Calculated properties

PET-OMat-S (machine-learned potential) gives Cd5Li4 [I4/mmm] an E_f of -0.21 eV/atom. DFT (PBEsol) gives Cs4RbAuO2Te [P4/mmm] an E_f of -1.06 eV/atom. mBEEF gives PdO2F5 [P1] (remark: doubtful: it includes the strain energy of another functional's geometry) an E_f of -0.83 eV/atom. DFT (PBEsol) gives Cu2CaGeTe4 [Ama2] an E_f of -0.30 eV/atom. r2SCAN+rVV10 gives FePdSe4 [P-1] (remark: doubtful: it includes the strain energy of another functional's geometry) an E_f of -0.26 eV/atom. DFT (LDA) gives Ni3In [Pm-3m] (spins ferromagnetic) (remark: doubtful: it includes the strain energy of another functional's geometry) an E_f of -0.08 eV/atom. In the lab, Ni3In (P63/mmc) shows a formation enthalpy of -47.1 kJ/mol (at 298 K). PET-MAD-S 1.6 (machine-learned potential) gives LiAlSe2 [Aem2] an E_f of -1.22 eV/atom. DFT (r2SCAN) predicts that Y2Ni4In3 [P-3m1] (remark: doubtful: it includes the strain energy of another functional's geometry) has an E_f of -0.34 eV/atom. DFT (PBEsol) gives Ba2AgAu4Sb3 [P-4m2] an E_f of -0.59 eV/atom. DFT (PBEsol) predicts that Ti2Fe2Rh2GaAl [P-4m2] has an E_f of -0.74 eV/atom. hybrid DFT (HSE06) predicts that Ba4PtLi [C2/m] has an E_f of -0.30 eV/atom. r2SCAN-L predicts that Mg4ZrTiO8 [P-1] (remark: doubtful: it includes the strain energy of another functional's geometry) has an E_f of -3.05 eV/atom.